{"compound": "rhombohedral Cu2SnMoS6 (copper tin molybdenum sulfide)", "space_group": "R3", "system": "neutral antisite Mo on the Cu sublattice (6-fold site), periodic cell with 30 atoms", "method": "RPBE", "density of states within about 0.4 eV of the Fermi level [states/eV per atom]": 0.440}
{"compound": "rhombohedral Ga2TeSe", "space_group": "R3m", "system": "2D sheet, thickness 1 layer", "experimental value": "GaTe0.5Se0.5 (alloy, monoclinic, C2/m): band gap = 1.8 eV (nanostructure, photoluminescence)", "method": "GLLB-SC", "calculated band gap [eV]": 2.11}
{"compound": "luzonite-type Ga3AlAs4", "system": "neutral antisite Ga on the Al sublattice, periodic cell with 64 atoms", "experimental value": "Ga0.75Al0.25As (alloy, F-43m): band gap = 1.81 eV (film, 300 K, direct, reflectivity)", "method": "HSE06@PBE", "calculated widest gap near the Fermi level [eV]": 1.572, "calculated gap between filled and empty levels [eV]": 1.572}
{"compound": "wurtzite MgTe", "space_group": "P63mc", "system": "neutral Li interstitial, 36-atom cell, Te-rich", "method": "SevenNet-l3i5 (machine-learned potential)", "formation energy [eV]": -0.55}
{"compound": "NiCoGeSi3", "system": "slab model of the (11-20) surface, approximately 8 Å thick, with Pt on the outermost Co sites", "method": "DFT (PBE)", "work function [eV]": 4.67}
{"compound": "aluminium arsenide", "experimental value": "band gap = 2.1 eV (zinc blende, photoresponse of surface barrier contact)", "method": "HSE06 hybrid DFT", "calculated widest gap near the Fermi level [eV]": 2.167, "calculated gap between filled and empty levels [eV]": 2.167}
{"compound": "trigonal bismuth(III) bromide", "space_group": "P-31m", "system": "substitutional Te impurity at the Br site, 8.33% Te doping", "method": "PBE+D3(BJ)", "lattice constant a [Å]": 7.171, "lattice constant c [Å]": 6.304, "mean distance from the doped site to its 2 nearest neighbours [Å]": 3.039, "change in volume per atom [%]": -0.573}
{"compound": "rhombohedral Sb2STe2", "space_group": "R3m", "system": "2D sheet, 2-layer stack", "method": "PBE+D3(BJ)", "cleavage energy [J/m²]": 0.54}
{"compound": "cubic SrTiO3", "space_group": "Pm-3m", "experimental value": "band gap = 3.2 eV (298 K)", "method": "PBEsol0", "calculated widest gap near the Fermi level [eV]": 3.994, "calculated gap between filled and empty levels [eV]": 3.994}
{"compound": "ScGaAl2N4", "space_group": "Pm", "system": "Cd substituting for Ga, 1 in 4", "method": "DFT (PBEsol)", "net spin moment of the cell [μB]": 1, "largest spin moment on one atom [μB]": 0.120}
{"compound": "TlSe-type thallium indium telluride (101) surface", "system": "5.4 Å thick film", "method": "DFT-LDA", "mean distance to the nearest neighbour [Å]": 2.867, "distance between the film's outermost nuclei [Å]": 3.432, "shortest distance between two atoms [Å]": 2.762}
{"compound": "monoclinic Zr5CN4", "space_group": "C2/m", "system": "neutral vacant N site (site 2 of 2), periodic cell with 30 atoms", "method": "DFT (PBEsol)", "density of states within about 0.4 eV of the Fermi level [states/eV per atom]": 0.306}
{"compound": "rhombohedral Co2TiSnO6 (cobalt titanium tin oxide)", "space_group": "R3", "method": "DFT (PBEsol)", "volume [Å³ per atom]": 10.6}
{"compound": "orthorhombic LuAlTa2O8 (lutetium aluminum tantalum oxide)", "space_group": "Immm", "method": "DFT (PBEsol)", "transverse speed of sound in a polycrystal [km/s]": 3.342, "elastic Debye temperature [K]": 491.7}
{"compound": "monoclinic TiHfGeSi3 (100) surface", "space_group": "C2", "system": "8.6 Å thick film", "method": "DFT (PBE)", "density of states within about 0.2 eV of the Fermi level [states/eV per atom]": 0.465}
{"compound": "monoclinic HfSnO4 (hafnium tin oxide)", "space_group": "P2/c", "system": "(001) facet, 10.6 Å thick film", "method": "DFT (PBE)", "mean distance to the nearest neighbour [Å]": 2.065, "distance between the film's outermost nuclei [Å]": 8.915, "shortest distance between two atoms [Å]": 2.061}
{"compound": "CuPt-ordered AlInP2 (11-20) surface", "space_group": "R3m", "system": "8.0 Å thick film", "method": "PET-MAD-S 1.6 (machine-learned potential)", "surface energy [J/m²]": 0.80}
{"compound": "trigonal intermetallic CoCuAl (11-20) surface", "space_group": "P3m1", "system": "6.7 Å thick film", "method": "DFT (PBE)", "remark": "doubtful", "density of states within about 0.2 eV of the Fermi level [states/eV per atom]": 0.781}
{"compound": "MgCdF4", "space_group": "P4/mmm", "system": "neutral Mg vacancy, 24-atom cell, from the pure elements", "method": "DFT (PBE)", "formation energy [eV]": 11.39}
{"compound": "cubic SiGe7", "space_group": "P-43m", "method": "r2SCAN+rVV10", "remark": "doubtful: it includes the strain energy of another functional's geometry", "energy of mixing from Si and Ge in the Fd-3m structure [meV/atom]": 5.397}
{"compound": "Na2TaNbO6", "space_group": "R-3", "system": "(11-20) surface, 11.0 Å film", "method": "PW91", "remark": "doubtful: it includes the strain energy of another functional's geometry", "surface energy [J/m²]": 0.86}
{"compound": "Hf3S4Se2", "system": "substitutional Zr impurity at the Hf site (next to 5 S and 1 Se) in a sheet, substitution level 1/9", "method": "DFT (PBEsol)", "electron affinity [eV]": 5.15}
{"compound": "trigonal AlIn2Sb2As", "space_group": "P3m1", "system": "neutral antisite As on the In sublattice (next to 4 Sb), 24-atom supercell, elemental reference states", "method": "DFT (PBEsol)", "formation energy [eV]": 1.09}
{"compound": "orthorhombic AlGa2PAs2 (010) surface", "space_group": "Imm2", "system": "4.0 Å thick film", "method": "SCAN", "remark": "doubtful: it includes the strain energy of another functional's geometry", "surface energy [J/m²]": 0.64}
{"compound": "B2 ruthenium monoaluminide", "system": "substitutional Ge impurity at the Al site, substitution level 1/16", "method": "revTPSS", "density of states within about 0.4 eV of the Fermi level [states/eV per atom]": 0.695}
{"compound": "hafnium(IV) selenide", "system": "substitutional P impurity at the Se site in a sheet, doped with 4.17% phosphorus, biaxially strained in-plane by -0.8%", "method": "DFT (PBE)", "work function [eV]": 5.82}
{"compound": "germanium (001) surface", "system": "8.5 Å thick hydrogen-passivated film", "method": "r2SCAN meta-GGA", "ionization potential [eV]": 4.94}
{"compound": "hexagonal CsYO2 (cesium yttrium oxide)", "space_group": "P6_3/mmc", "system": "neutral O interstitial, 32-atom supercell, elemental reference states", "method": "DFT (PBEsol)", "formation energy [eV]": 0.53}
{"compound": "TlBiTe2", "space_group": "R-3m", "method": "PET-OMat-S (machine-learned potential)", "formation energy [eV per atom]": -0.31}
{"compound": "LiGaSe2", "space_group": "R3m", "system": "(11-20) surface, 8.1 Å film", "method": "optB88-vdW", "electron affinity [eV]": 4.46}
{"compound": "KCl", "system": "(001) film, about 12 Å thick", "method": "DFT (PBEsol)", "ionization potential [eV]": 6.25}
{"compound": "orthorhombic TiGeSi (010) surface", "space_group": "Imm2", "system": "8.7 Å thick film", "method": "vdW-DF-C09", "remark": "doubtful: it includes the strain energy of another functional's geometry", "surface energy [J/m²]": 1.91}